Computed values

FeB-type HfSi(001) slab (Pnma, orthorhombic), 7.8 Å thick film by DFT (r2SCAN) -> work function 4.08 eV
orthorhombic MnCoBaGe2(010) slab (Fdd2, orthorhombic), 5.3 Å thick film by DFT (PBE) -> work function 2.73 eV
hexagonal MoP(11-20) slab, 4.8 Å thick film by DFT (PBEsol) -> work function 4.77 eV
Sn2TaS3Se3, point defect I(S) (site 1 of 3) in a sheet, sublattice concentration 1/9 by DFT (PBEsol) (remark: doubtful) -> work function 5.32 eV
monoclinic Co3Se4(001) slab (C2/m, monoclinic), 15.8 Å thick film by DFT (PBEsol) -> work function 5.07 eV
orthorhombic ordered Zr0.5Ti0.5Si2(010) slab (Pmmn, orthorhombic), 3.6 Å thick film by DFT (PBEsol) -> work function 4.03 eV
orthorhombic MoW2Ge2Si4(010) slab (Imm2, orthorhombic), 14.7 Å thick film by DFT (PBE) -> work function 4.84 eV
ScVMnCo (P4mm), (110) surface, 6.2 Å film by DFT (PBEsol) (remark: doubtful) -> work function 4.08 eV
rhombohedral TaHfC2(10-10) slab (R-3m, rhombohedral), 4.6 Å thick film by DFT (PBE) -> work function 4.29 eV
HfZr (P-6m2), (11-20) surface, 4.8 Å film by WC -> work function 3.38 eV
Sb, (0001) thin film, ≈7 Å thick, Sb → Bi substitution at the outermost Sb sites by WC (remark: doubtful) -> work function 3.92 eV
tetragonal Co2LaGe2(100) slab (I4/mmm, tetragonal), 6.0 Å thick film by DFT (r2SCAN) -> work function 3.83 eV
trigonal Al3Cu2(10-10) slab (P-3m1, trigonal), 7.2 Å thick film by DFT (PBE) -> work function 4.43 eV
tetragonal Cu2ThSi2(100) slab (P4/nmm, tetragonal), 4.1 Å thick film by r²SCAN+SOC -> work function 4.11 eV
rhombohedral Sr2N(11-20) slab (R-3m, rhombohedral), 3.9 Å thick film by DFT (PBE) -> work function 1.87 eV
h-Al2Ti(010) slab, 6.0 Å thick film by optB88-vdW -> work function 4.53 eV
tetragonal AlNiCo2(100) slab (I4/mmm, tetragonal), 3.5 Å thick film by DFT (PBEsol) -> work function 4.59 eV
hexagonal close-packed Ti(10-10) slab, 15.1 Å thick film by DFT (PBEsol) -> work function 3.97 eV [measured: Ti (P63/mmc): work function = 4.33 eV]
hexagonal CoTe(10-10) slab (P6_3/mmc, hexagonal), 6.7 Å thick film by DFT (PBE) -> work function 4.38 eV
alpha-Pt2Si(100) slab, 9.9 Å thick film by optB86b-vdW -> work function 5.40 eV [measured: Pt2Si (I4/mmm): work function = 5.17 eV (photoemission in ultrahigh vacuum)]
CsCl-type AlCo(110) slab, 16.1 Å thick film by DFT (PBE) -> work function 4.85 eV
orthorhombic Cu2GeSe3(010) slab (Imm2, orthorhombic), 17.8 Å thick film by r²SCAN+rVV10 -> work function 4.96 eV
orthorhombic ordered Zr0.5Ti0.5Si(100) slab (Pmn2_1, orthorhombic), 9.3 Å thick film by RPBE -> work function 3.55 eV
NiFeB2, (010) thin film, thickness: approx. 7 Å, indexing: ordered cell, substitution: Mn for outermost Fe by DFT (PBEsol) -> work function 4.72 eV
tetragonal FeS (P4/nmm, tetragonal), nanosheet, 5 ML by DFT (r2SCAN) (remark: doubtful) -> work function 4.92 eV
SnNiAg2, (100) thin film, thickness: approx. 9 Å, indexing: ordered cell, substitution: Au for outermost Ni by DFT (PBE) -> work function 4.65 eV
monoclinic ordered RuGe0.5Si0.5(100) slab (P2_1, monoclinic), 9.6 Å thick film by DFT (PBE) -> work function 4.58 eV
Pt3Ti, (111) thin film, with a thickness of about 9 Å by DFT (r2SCAN) -> work function 5.30 eV
monoclinic PdFeAs2Se2(100) slab (P2_1, monoclinic), 11.7 Å thick film by DFT (PBEsol) (remark: doubtful) -> work function 4.86 eV
trigonal SnNiAuIn(11-20) slab (P3m1, trigonal), 6.2 Å thick film by DFT (PBEsol) -> work function 4.52 eV
Au6Cu (R-3m), (11-20) surface, 5.8 Å film by DFT (PBE) -> work function 4.86 eV
hexagonal RuMo(11-20) slab (P-6m2, hexagonal), 8.2 Å thick film by BLYP -> work function 3.46 eV